Simulation summary

BaCaW2S6 [P4/mmm, tetragonal]; SevenNet-l3i5 (machine-learned potential) (remark: without LO-TO splitting); highest-frequency Γ mode without LO–TO splitting: 510 1/cm
Co3In2Bi2 [C2/m]; SevenNet-0 (machine-learned potential) (remark: without LO-TO splitting); highest-frequency Γ mode without LO–TO splitting: 191 1/cm
wurtzite BP [P63mc], +3% uniaxial strain along [11-20], other dimensions held; PBE (remark: without LO-TO splitting); highest-frequency Γ mode without LO–TO splitting: 780 1/cm; vs expt.: unstrained BP (zinc blende, F-43m): highest zone-centre phonon 794 cm⁻¹ (300 K, Raman scattering)
Ni3AgCu2Sn2 [Pmm2, orthorhombic]; PET-OMat-S (machine-learned potential) (remark: without LO-TO splitting); highest-frequency Γ mode without LO–TO splitting: 227 1/cm
NbP [I41md], +2.25% biaxial strain in the (001) plane, other dimensions held; PBE (remark: without LO-TO splitting); highest-frequency Γ mode without LO–TO splitting: 363 1/cm; vs expt.: unstrained NbP (I41md): highest zone-centre phonon 391 cm⁻¹ (single crystal, Raman at room temperature)
LiFeP [P4/nmm, tetragonal], uniaxial strain ε = +3% along [001]; PET-MAD-S 1.6 (machine-learned potential) (remark: without LO-TO splitting); highest-frequency Γ mode without LO–TO splitting: 405 1/cm
TiMo [Cmmm, orthorhombic]; PBE (remark: without LO-TO splitting); highest-frequency Γ mode without LO–TO splitting: 226 1/cm
halite (NaCl), uniaxial strain ε = +2% along [001]; PET-MAD-S 1.6 (machine-learned potential) (remark: without LO-TO splitting); highest-frequency Γ mode without LO–TO splitting: 179 1/cm; vs expt.: NaCl (Fm-3m): highest zone-centre phonon 164 cm⁻¹ (film, far-infrared transmission)
Au2PbP2 [Cmcm, orthorhombic]; MACE-MPA-0 (machine-learned potential) (remark: without LO-TO splitting); highest-frequency Γ mode without LO–TO splitting: 427 1/cm
Pb2LaNbO6 [Fm-3m]; SevenNet-l3i5 (machine-learned potential) (remark: without LO-TO splitting); highest-frequency Γ mode without LO–TO splitting: 776 1/cm
hcp Mg; r2SCAN (remark: without LO-TO splitting); highest-frequency Γ mode without LO–TO splitting: 268 1/cm; vs expt.: highest zone-centre phonon 7.23 THz (hcp, 290 K, Γ3+ mode, from force-constant fit to measured phonon data)
2H-CuGaO2, ε_biax = +1% in the (0001) plane; PET-OMAD-S+D3(BJ) (machine-learned potential) (remark: without LO-TO splitting); highest-frequency Γ mode without LO–TO splitting: 759 1/cm; vs expt.: unstrained CuGaO2 (rhombohedral delafossite, R-3m): highest zone-centre phonon 729 cm⁻¹ (Raman spectroscopy)
GeSi2 [Imm2, orthorhombic]; PBEsol (remark: without LO-TO splitting); highest-frequency Γ mode without LO–TO splitting: 479 1/cm
K2ClBr [R-3m]; PBE (remark: without LO-TO splitting); highest-frequency Γ mode without LO–TO splitting: 142 1/cm
Al4SbAs3 [P-43m, cubic], ε_biax = -0.75% in the (001) plane; MACE-MPA-0+D3(BJ) (machine-learned potential) (remark: without LO-TO splitting); highest-frequency Γ mode without LO–TO splitting: 340 1/cm
alpha-SnO, ε_biax = -1.5% in the (001) plane; PBE+D3 (remark: without LO-TO splitting); highest-frequency Γ mode without LO–TO splitting: 499 1/cm